Computed values

Within GGA-PBE, AlBN2 (P-4m2) (-1% equibiaxial strain in (100)) (remark: without LO-TO splitting) is found to have a highest optical phonon frequency at Γ of 940 1/cm. FeSe (Cmme) (+2.4% equibiaxial strain in (001)) was studied in HSE, where its magnetic moment per atom equals 0.0 μB/atom. Within PET-MAD-S 1.6 (machine-learned potential), ZrSiCSn (P3m1) is found to have a ΔE_f of 0.5 eV/atom. SiCu3 (Pm-3m) (keeping the PtCu3 lattice) was studied in GGA-PBE, where its average nearest-neighbor distance equals 2.641 Å and its mean distance d_avg of the 12 nearest atoms from the Si site equals 2.641 Å. A nanosheet of CrGaS2I2 was studied in r²SCAN, where its magnetic moment per atom equals 0.5 μB/atom. Within AM05, wurtzite CdS (P63mc) is found to have an electron band mass of 0.13 mₑ. Measurements on it find an electron mass of 0.2 m_e (300 K). Within PET-OMat-S (machine-learned potential), MnCoPt6 (P4/mmm) is found to have a Hill shear modulus of 74.75 GPa, a Young's modulus (Voigt–Reuss–Hill average) of 199.7 GPa, an elastic stiffness constant C11 of 269.0 GPa, an elastic stiffness constant C12 of 171.0 GPa, an elastic stiffness constant C13 of 168.1 GPa and an elastic stiffness constant C33 of 267.1 GPa. perovskite BaSnO3 was studied in SCAN, where its calculated band-gap energy equals 1.3 eV. When it is measured, the band gap is 3.1 eV (perovskite). hexagonal VSi2 (+2% equibiaxial strain in (0001)) was studied in GGA-PBEsol, where its volume equals 13 Å³/atom. Experimentally, unstrained VSi2 (P6422) has a volume of 12.82 Å³/atom (diffraction). MoNiSi (F-43m) was studied in GGA-PBE, where its lowest Γ-point phonon frequency excluding acoustic modes (imaginary reported as negative) equals 234.6 1/cm. Within HSE, rutile (TiO2) is found to have a calculated band-gap energy of 3.2 eV. Measurements on TiO2 (P42/mnm) find a band gap of 3.0 eV (rutile, direct). Within r2SCAN+D3(BJ), Zr2TiSSe5 (Cm) (+2% uniaxial deformation along [010], cell otherwise fixed) is found to have an average nearest-neighbor distance of 2.582 Å, a minimum first-shell coordination distance d_min of S of 2.432 Å and a distance from S to its farthest first-shell neighbor of 2.557 Å. CsCl-type CsAu (uniaxial strain ∥ [001]: +2.4%) was studied in SevenNet-l3i5+D3(BJ) (machine-learned potential), where its volume equals 39 Å³/atom. Experiment gives unstrained CsAu (Pm-3m) a volume of 38.60 Å³/atom (293 K, diffraction). Within PBE+D3, BiInGa2O6 (R3) (+1.2% shear, axes [1-100] and [0001]) is found to have a calculated smallest direct gap of 2.502 eV. Zn2SnGeO6 (R3) (+0.8% equibiaxial strain in (10-10)) was studied in GGA-PBEsol, where its volume equals 11 Å³/atom. ZnSnSb2 (I-42d) (+1.2% biaxial strain in the (001) plane) was studied in GGA-PBEsol, where its lattice constant a equals 6.352 Å, its c lattice constant equals 12.46 Å, its volumetric mass density equals 5.650 g/cm^3, its average nearest-neighbor distance equals 2.687 Å, its minimum first-shell coordination distance d_min of Sb equals 2.637 Å and its distance from Sb to its farthest first-shell neighbor equals 2.836 Å. In the lab, unstrained ZnSnSb2 (chalcopyrite, I-42d) shows a = 6.273, c = 12.546 Å (298 K) and a density of 5.752 g/cm³ (X-ray). Within GGA-PBE, a nanosheet of GeSb2Te4 (-0.75% in-plane biaxial strain) (remark: doubtful) is found to have an electron affinity of 4.1 eV. LiCaF3 (Pm-3m) was studied in GGA-PBE, where its volume equals 11 Å³/atom. MnZnTiO4 (Imma) (uniaxial strain ∥ [001]: +0.75%) was studied in GGA-PBE, where its distance from O to its farthest first-shell neighbor equals 2.259 Å and its mean strain normal to the load axis equals -0.270 %. Within MACE-MPA-0 (machine-learned potential), AgBiO2 (C2/m) is found to have a structural energy difference relative to the P4mm form of -199.2 meV atom⁻¹. Ta2WC3 (P-3m1) was studied in PET-OMat-S (machine-learned potential), where its bulk modulus K equals 340 GPa. Ca6SnGeO2 (P4/mmm) (-1.2% equibiaxial strain in (001)) was studied in GGA-PBE, where its calculated band-gap energy equals 0.0 eV. ordered CdS0.5Se0.5 (R-3m) (at 0.5 GPa) was studied in r²SCAN, where its calculated smallest direct gap equals 0.327 eV. GaTaAs2Br2 (Pm) (at 1.5 GPa) was studied in PBE+D3(BJ), where its lattice constant a equals 5.746 Å, its lattice parameter b equals 3.563 Å, its c lattice constant equals 6.472 Å, its volumetric mass density equals 7.043 g/cm^3, its average nearest-neighbor distance equals 2.584 Å and its minimum first-shell coordination distance d_min of Ta equals 2.540 Å.